SrHfO₃ [R3m]
functional: DFT (PBEsol)
density: 7.585 g/cm³
lattice constant a: 5.790 Å
lattice constant c: 7.105 Å
mean distance from the Hf site to its 6 nearest neighbours: 2.049 Å
expt.: SrHfO3 (orthorhombic perovskite, Pnma): density = 7.6 g/cm³

SbB7N8 [Cm]
functional: PBE+D3(BJ)
density: 2.824 g/cm³
mean distance to the nearest neighbour: 1.488 Å
lattice constant a: 16.64 Å
lattice constant b: 2.559 Å
lattice constant c: 8.740 Å
β of the conventional cell: 102.0 °

LaBiAl₂O₆ [P4/mmm]
functional: r2SCAN meta-GGA
density: 7.711 g/cm³
mean distance to the nearest neighbour: 2.038 Å
lattice constant a: 3.772 Å
lattice constant c: 7.535 Å
mean distance from the Bi site to its 12 nearest neighbours: 2.664 Å

BeZn3Se4 [R3m]
functional: DFT (PBEsol)
density: 5.138 g/cm³
mean distance to the nearest neighbour: 2.357 Å
lattice constant a: 3.901 Å
lattice constant c: 38.34 Å
mean distance from the Se site to its 4 nearest neighbours: 2.393 Å

BeCd₂S₂Se [P3m1]
functional: DFT (PBE)
density: 4.518 g/cm³
mean distance to the nearest neighbour: 2.354 Å
lattice constant a: 4.006 Å
lattice constant c: 9.968 Å
mean distance from the Be site to its 4 nearest neighbours: 2.321 Å

PdSe [P6₃mc]
functional: DFT (PBE)
density: 6.769 g/cm³
mean distance to the nearest neighbour: 2.464 Å
lattice constant a: 3.821 Å
lattice constant c: 7.194 Å
shortest distance from Pd to another atom: 2.464 Å
expt.: PdSe (P42/m): density = 7.8 g/cm³

ordered W₀.₅Mo₀.₅S₃ [P4/mmm]
functional: DFT (PBE)
density: 3.817 g/cm³
mean distance to the nearest neighbour: 2.337 Å
lattice constant a: 6.624 Å
lattice constant c: 4.681 Å
mean distance from the S site to its 2 nearest neighbours: 2.342 Å

Zr₃Ti₃CrN₇ [Cm]
functional: DFT (PBE)
density: 6.273 g/cm³
mean distance to the nearest neighbour: 2.135 Å
lattice constant a: 9.825 Å
lattice constant b: 4.430 Å
lattice constant c: 6.977 Å
β of the conventional cell: 98.52 °

PbCl2-type ThS₂
functional: r2SCAN meta-GGA
density: 7.242 g/cm³
mean distance to the nearest neighbour: 2.851 Å
lattice constant a: 7.288 Å
lattice constant b: 4.310 Å
lattice constant c: 8.647 Å
mean distance from the S site to its first shell of neighbours: 3.258 Å
expt.: density = 7.234 g/cm³ (C23), a = 7.263, b = 4.267, c = 8.617 Å (diffraction, on the paper's own axes)

HfSiO₄ [F4̄3m], under biaxial strain of -0.8% in the (001) plane
functional: DFT (PBE)
density: 3.220 g/cm³
mean distance to the nearest neighbour: 1.682 Å
shortest distance from Hf to its first shell of neighbours: 1.934 Å
longest distance from Hf to its first shell of neighbours: 1.934 Å
strain normal to the (001) plane: 1.224 %
expt.: unstrained HfSiO4 (hafnon (zircon type), I41/amd): density = 6.97 g/cm³

cubic BaZrO3 [Pm-3m], +1.5% uniaxial strain along [001]
functional: r2SCAN meta-GGA
density: 6.117 g/cm³
mean distance to the nearest neighbour: 2.278 Å
shortest distance from Zr to its first shell of neighbours: 2.097 Å
longest distance from Zr to its first shell of neighbours: 2.135 Å
mean transverse strain: -0.305 %
expt.: unstrained BaZrO3 (Pm-3m): density = 6.26 g/cm³ (pycnometry)

ordered Mg₀.₅Zn₀.₅O [P3m1]
functional: DFT (PBEsol)
density: 4.260 g/cm³
mean distance to the nearest neighbour: 1.973 Å
lattice constant a: 3.267 Å
lattice constant c: 5.130 Å
shortest distance from Zn to another atom: 1.981 Å

ScC₂ [P6/mmm]
functional: DFT (PBEsol)
density: 4.651 g/cm³
mean distance to the nearest neighbour: 1.880 Å
lattice constant a: 2.760 Å
lattice constant c: 3.733 Å
mean distance from the C site to its 3 nearest neighbours: 1.593 Å

Ge₃Pb₅O₈ [Imm2]
functional: DFT (PBEsol)
density: 8.079 g/cm³
mean distance to the nearest neighbour: 2.135 Å
lattice constant a: 5.346 Å
lattice constant b: 5.436 Å
lattice constant c: 19.55 Å
mean distance from the Ge site to its 4 nearest neighbours: 2.051 Å

A15 Mo₃Si, under biaxial strain of -2% in the (110) plane
functional: DFT (PBE)
density: 9.110 g/cm³
mean distance to the nearest neighbour: 2.498 Å
shortest distance from Mo to its first shell of neighbours: 2.403 Å
longest distance from Mo to its first shell of neighbours: 3.023 Å
strain normal to the (110) plane: 1.729 %
expt.: unstrained Mo3Si (A15, Pm-3n): density = 8.9 g/cm³

WRhCd₂ [Fm3̄m]
functional: DFT (PBE)
density: 12.20 g/cm³
mean distance to the nearest neighbour: 2.828 Å
lattice constant a: 6.531 Å
mean distance from the W site to its 8 nearest neighbours: 2.828 Å

YGaO₃ [C2/m]
functional: DFT (PBE)
density: 4.949 g/cm³
mean distance to the nearest neighbour: 1.939 Å
lattice constant a: 13.45 Å
lattice constant b: 3.386 Å
lattice constant c: 6.186 Å
β of the conventional cell: 100.0 °

CsCl-type AuZn
functional: DFT (PBE)
remark: doubtful
density: 13.44 g/cm³

FeAlN₂O₈ [C2]
functional: DFT (PBE)
density: 2.919 g/cm³
mean distance to the nearest neighbour: 1.458 Å
lattice constant a: 6.272 Å
lattice constant b: 6.450 Å
lattice constant c: 6.717 Å
β of the conventional cell: 90.03 °

cubic GaN, under biaxial strain of +0.8% in the (001) plane
functional: DFT (PBEsol)
density: 6.074 g/cm³
mean distance to the nearest neighbour: 1.952 Å
shortest distance from Ga to its first shell of neighbours: 1.952 Å
longest distance from Ga to its first shell of neighbours: 1.952 Å
strain normal to the (001) plane: -0.881 %
expt.: unstrained GaN (zincblende, F-43m): density = 6.095 g/cm³

Pd₅RuGe₃ [Amm2]
functional: r2SCAN meta-GGA
density: 10.43 g/cm³
mean distance to the nearest neighbour: 2.483 Å
lattice constant a: 3.670 Å
lattice constant b: 11.36 Å
lattice constant c: 6.505 Å
mean distance from the Ru site to its 4 nearest neighbours: 2.419 Å

Pb3HfTi2O9 [Cmmm]
functional: DFT (PBEsol)
density: 9.063 g/cm³
mean distance to the nearest neighbour: 2.091 Å
lattice constant a: 5.631 Å
lattice constant b: 16.89 Å
lattice constant c: 4.006 Å
mean distance from the Hf site to its 6 nearest neighbours: 2.046 Å

InAuS [Pma2]
functional: rVV10
density: 6.895 g/cm³
mean distance to the nearest neighbour: 2.439 Å
mean distance from the Au site to its 2 nearest neighbours: 2.331 Å

ordered In₀.₄Sc₀.₂Al₀.₄N [R3m]
functional: DFT (PBE)
density: 4.888 g/cm³
mean distance to the nearest neighbour: 1.994 Å
lattice constant a: 3.362 Å
lattice constant c: 41.51 Å
mean distance from the Sc site to its 4 nearest neighbours: 2.085 Å

ordered Hf₀.₂₅Zr₀.₇₅Se₂ [P4/mmm]
functional: DFT (PBEsol)
density: 6.549 g/cm³
mean distance to the nearest neighbour: 2.812 Å
lattice constant a: 4.597 Å
lattice constant c: 13.00 Å
mean distance from the Se site to its 4 nearest neighbours: 2.815 Å

Ti3C2Cr [P63/mmc]
functional: DFT (PBEsol)
density: 5.170 g/cm³
mean distance to the nearest neighbour: 2.195 Å
lattice constant a: 3.000 Å
lattice constant c: 18.10 Å
mean distance from the Cr site to its 6 nearest neighbours: 2.725 Å

cubic perovskite GeTiO₃
functional: DFT (PBEsol)
density: 4.935 g/cm³
mean distance to the nearest neighbour: 2.080 Å
lattice constant a: 3.842 Å
mean distance from the Ge site to its 12 nearest neighbours: 2.716 Å

HfTe₂ [P3̄m1]
functional: PBE+D3(BJ)
density: 8.442 g/cm³
mean distance to the nearest neighbour: 2.869 Å
lattice constant a: 3.879 Å
lattice constant c: 6.547 Å
mean distance from the Te site to its 3 nearest neighbours: 2.869 Å
expt.: a = 3.95, c = 6.66 Å (hexagonal)

HfPdSe4 [P2/m]
functional: rev-vdW-DF2
density: 7.333 g/cm³
mean distance to the nearest neighbour: 2.588 Å
lattice constant a: 5.879 Å
lattice constant b: 3.752 Å
lattice constant c: 6.170 Å
β of the conventional cell: 91.52 °

TiNbCu₂ [Pmm2]
functional: DFT (PBE)
density: 7.487 g/cm³
mean distance to the nearest neighbour: 2.697 Å
lattice constant a: 2.730 Å
lattice constant b: 4.646 Å
lattice constant c: 4.683 Å
mean distance from the Nb site to its 12 nearest neighbours: 2.762 Å

WZ AlAs
functional: DFT (PBEsol)
density: 3.685 g/cm³
mean distance to the nearest neighbour: 2.459 Å
lattice constant a: 4.011 Å
lattice constant c: 6.593 Å
shortest distance from Al to another atom: 2.459 Å
expt.: AlAs (F-43m): density = 3.7 g/cm³

hcp Cu
functional: DFT (PBEsol)
density: 9.217 g/cm³
mean distance to the nearest neighbour: 2.520 Å
lattice constant a: 2.520 Å
lattice constant c: 4.162 Å
mean distance from the Cu site to its 12 nearest neighbours: 2.530 Å
expt.: Cu (ccp, Fm-3m): density = 8.94 g/cm³ (293 K)